AlIn₃O₆ (Imm2) | HSEsol (remark: doubtful) | mh* (harmonic average over directions) 2.794 m0
Sn₃SiO₈ (Immm), neutral native O interstitial, 36-atom supercell, referenced to the pure elements | MACE-MPA-0+D3(BJ) (machine-learned potential) | energy of formation 2.03 eV
Co2HfSi2 (I4/mmm), As substituting for Co, 1 in 10 | BEEF-vdW | energy of substitution 3.33 eV
La₂Ni₂Zn (100) (Immm), 8.6-Å-thick slab | HSE06 (remark: doubtful: it includes the strain energy of another functional's geometry) | γ_surf 1.02 J m⁻²
K6CuSi2O8 (P-1) | PBEsol | max. atomic spin moment ms 0.542 μB
Na₄InBr₅ (100) (I4/m), 19.2-Å-thick slab | PET-MAD-S 1.6+D3(BJ) (machine-learned potential) | γ_surf 0.26 J m⁻²
Mg3InAlN4 (Cc), neutral N vacancy (next to 2 Al and 3 Mg), 36-atom cell, from the pure elements | SevenNet-0 (machine-learned potential) | energy of formation 2.93 eV
MnFe2CoNi2 (P4/mmm), (110) surface, 5.2 Å film | r2SCAN (remark: doubtful: it includes the strain energy of another functional's geometry) | γ_surf 1.94 J m⁻²
Ti₂CoNi₂Si₄ (112̄0) (P3m1), 7.7-Å-thick slab | BEEF-vdW (remark: doubtful: it includes the strain energy of another functional's geometry) | γ_surf 2.02 J m⁻²
NbV₂C₂ (R3̄m) | PBEsol+DMFT | maximum long-time d-shell magnetic moment in the paramagnetic phase 0.120 μB | largest instantaneous d-shell magnetic moment 1.769 μB
ScMnFeB2 (I-4m2), neutral Mn-on-Sc antisite, 25-atom cell | r2SCAN | electronic DOS in a window of about ±0.4 eV centered on the Fermi energy 0.450 states/eV per atom | DOS spin polarization near EF -4.37 % | net μ_spin per cell 20.54 μB | max. atomic spin moment ms 3.679 μB
Sc5Ru4Au (P4/mmm) | PBEsol | formation energy -0.62 eV per atom
Zr₂MoSi₂ (P4/mbm) | PBEsol | C33 262.0 GPa | C44 139.9 GPa | max. Γ phonon freq. (computed cell) 449.4 cm⁻¹ | ν (Hill average) 0.231 | longitudinal acoustic velocity (polycrystalline average) 7.038 km s⁻¹ | polycrystalline transverse sound velocity 4.161 km s⁻¹
Te2SeO7 (Pmn21) | SevenNet-l3i5+D3(BJ) (machine-learned potential) | formation energy -0.89 eV per atom
laurionite-type HPbOI | RS-DDH | computed widest DOS gap near the Fermi level EF 4.018 eV | computed electronic gap between occupied and empty levels 4.018 eV
YScTa₂Ir₄P₄ (Pm) | PBEsol | cell volume per atom 17.6 A^3/atom
Mg₄Cu₅Zn (110) (P4/mmm), 6.5-Å-thick slab | vdW-DF2 (remark: doubtful: it includes the strain energy of another functional's geometry) | γ_surf 0.90 J m⁻²
1T-CaI₂, two-dimensional crystal, 2-layer-thick film | LDA | computed Eg 3.66 eV [experiment: bulk CaI2 (P-3m1): band gap 6.0 eV]
Pd4Au5 (Immm), (001) surface, 11.9 Å film | HSE06 | electronic DOS in a window of about ±0.2 eV centered on the Fermi energy 0.343 states/eV per atom
Ti₆O (P3̄1c) | r2SCAN | lattice parameter a 5.103 Å | unit cell dimension c 9.449 Å [experiment: a = 5.14, c = 9.48 Å (diffraction)]
Zn5SSe3Te (R3m) | PBEsol+D3(BJ) | mh* (harmonic average over directions) 0.261 m0
fergusonite LuNbO₄ (C2/c), Ca substituting for Lu, substituted fraction x = 1/4 | HSE06 | computed widest DOS gap near the Fermi level EF 5.124 eV | computed electronic gap between occupied and empty levels 0.000 eV
Os2Sb2TeS (P-1) | PBEsol | formation energy -0.16 eV per atom
Zr₂Se (P6₃/mmc), S substituting for Se, substituted fraction x = 1/8 | MS-B86bl (remark: doubtful: it includes the strain energy of another functional's geometry) | energy of substitution -0.43 eV